{"compound": "Fe3B2", "space_group": "No. 127", "method": "DFT (PBEsol)", "formation energy [eV/atom]": -0.34}
{"compound": "HgPo", "space_group": "Fm-3m", "method": "DFT (r2SCAN)", "formation energy [eV/atom]": 0.02}
{"compound": "LaMg2Cu2", "space_group": "No. 12", "method": "DFT (r2SCAN)", "formation energy [eV/atom]": -0.15}
{"compound": "YAgHg2F8", "space_group": "No. 97", "method": "DFT (r2SCAN)", "formation energy [eV/atom]": -2.48}
{"compound": "Cu6Ga5", "space_group": "No. 8", "method": "DFT (r2SCAN)", "formation energy [eV/atom]": -0.01}
{"compound": "Ni2O(PO4)", "space_group": "Pnma", "method": "DFT (r2SCAN)", "formation energy [eV/atom]": -1.70}
{"compound": "2H-silver aluminium oxide", "method": "DFT (r2SCAN)", "formation energy [eV/atom]": -2.19}
{"compound": "KSbTeO6", "space_group": "P-31c", "method": "DFT (r2SCAN)", "formation energy [eV/atom]": -1.50}
{"compound": "BaCoF6", "space_group": "No. 166", "method": "r2SCAN+U", "formation energy [eV/atom]": -2.80}
{"compound": "tetragonal LaBiOS2", "method": "r2SCAN+rVV10", "formation energy [eV/atom]": -1.98}
{"compound": "calcium ferrite-type NaMn2O4", "method": "r2SCAN+U", "formation energy [eV/atom]": -2.01}
{"compound": "TiAl2", "space_group": "No. 65", "method": "DFT (r2SCAN)", "formation energy [eV/atom]": -0.47}
{"compound": "manganese(II) molybdate", "space_group": "No. 15", "experimental value": "MnMoO4 (C2/m): formation enthalpy = -1190 kJ/mol (298 K, thermochemical tables)", "method": "r2SCAN+U", "formation energy [eV/atom]": -2.05}
{"compound": "Lu2Fe2Cl", "space_group": "No. 194", "method": "DFT (r2SCAN)", "formation energy [eV/atom]": -0.62}
{"compound": "SrMo2O4", "space_group": "I41/amd", "method": "r2SCAN+U", "formation energy [eV/atom]": -2.30}
{"compound": "Sc3Te", "space_group": "Cmcm", "method": "DFT (r2SCAN)", "formation energy [eV/atom]": -0.68}